Within vdW-DF2, orthorhombic copper germanate (+1% biaxial (001) strain at constant perpendicular cell length) (remark: not the ground state) is found to have a magnetic moment of 0.00 μB/atom.
Fr2Mn2BrCl5 (Amm2) (+2.4% uniaxial strain along [100]) was studied in PBEsol+SOC (remark: not the ground state), where its magnetic moment equals 1.00 μB/atom.
Within DFT (PBEsol), the Ag-Ni compound AgNi5 (Pmmm) (in the unit cell of AgCu5) is found to have a magnetic moment of 0.50 μB/atom.
Within LAK, MnCaS2O8 (C2/m) (in the unit cell of CaCoS2O8) is found to have a magnetic moment of 0.42 μB/atom.
the Ba-Eu-Ca compound BaEu4Ca (P4/mmm) was studied in DFT (PBEsol), where its magnetic moment equals 5.09 μB/atom.
Within r2SCAN0, iron(III) tantalate (FeTaO4) (I-4m2) (-3.6% biaxial (001) strain at constant perpendicular cell length) is found to have a magnetic moment of 0.00 μB/atom.
Within DFT-LDA, zirconium cobalt nickel silicide (ZrCoNiSi2) (I-4m2) (uniaxially strained by +1% along [001]) is found to have a magnetic moment of 0.13 μB/atom.
Within DFT (PBEsol), B2 MnNi (uniaxially strained by +0.8% along [110]) is found to have a magnetic moment of 2.15 μB/atom.
nickel orthovanadate (Ni3V2O8) (P-1) was studied in r2SCAN+rVV10, where its magnetic moment equals 0.31 μB/atom.
Within Hartree-Fock, γ-nickel orthosilicate (-1.6% equibiaxial strain in (110)) is found to have a magnetic moment of 0.57 μB/atom.
L21 Fe2MnSi (uniaxially strained by -1.5% along [001]) was studied in hybrid DFT (HSE06), where its magnetic moment equals 2.39 μB/atom. When unstrained Fe2MnSi (Fm-3m) is measured, the saturation moment per atom is 0.525 μB (magnetization).
FeNaO6Cl (P312) was studied in r2SCAN+rVV10, where its magnetic moment equals 0.22 μB/atom.
the Fe-Pt-Ni compound FePtNi10 (C2/m) (-2.4% strain along the [010] axis, no transverse cell relaxation) was studied in DFT (r2SCAN), where its magnetic moment equals 0.90 μB/atom.
CaCo2O6 (P-31m) was studied in HSE12s, where its magnetic moment equals 0.44 μB/atom.
silver iron lead sulfide (Ag2FePbS4) (Fmm2) was studied in hybrid DFT (HSE06), where its magnetic moment equals 0.00 μB/atom.
the Cr-Mo-Fe compound Cr2MoFe (Fm-3m) was studied in DFT (PBEsol) (remark: not the ground state), where its magnetic moment equals 0.52 μB/atom.
Within hybrid DFT (HSE06), nickel zirconium fluoride (NiZrF6) (Fm-3m) is found to have a magnetic moment of 0.25 μB/atom.
Within optB88-vdW, RuCs2ClBr5 (I4mm) is found to have a magnetic moment of 0.22 μB/atom.
Co2CuAl (Fm-3m) was studied in DFT (PBEsol), where its magnetic moment equals 0.30 μB/atom.
Within DFT (PBEsol), sodium nickel chloride (NaNiCl3) (R-3) is found to have a magnetic moment of 0.40 μB/atom.
Within LAK, tetragonal Fe2B (I4/mcm) (at 8 GPa) is found to have a magnetic moment of 1.58 μB/atom. When Fe2B (I4/mcm) at ambient pressure is measured, the saturation moment per atom is 1.27 μB (extrapolated to 0 K).
hafnium tantalum molybdenum oxide (HfTa2MoO6) (R3) was studied in DFT (r2SCAN) (remark: doubtful: two programs disagree under PBEsol), where its magnetic moment equals 0.20 μB/atom.
corundum-type vanadium sesquioxide (R-3c) (-3.6% equibiaxial strain in (10-10)) was studied in hybrid DFT (HSE06), where its magnetic moment equals 0.80 μB/atom.
ilmenite-type nickel titanate (uniaxially strained by -0.5% along [0001]) was studied in rVV10+U+SOC (remark: not the ground state), where its magnetic moment equals 0.40 μB/atom. When unstrained NiTiO3 (R-3) is measured, the saturation moment per atom is 0.446 μB (in a saturating field, 1.5 K, pulsed-field magnetisation).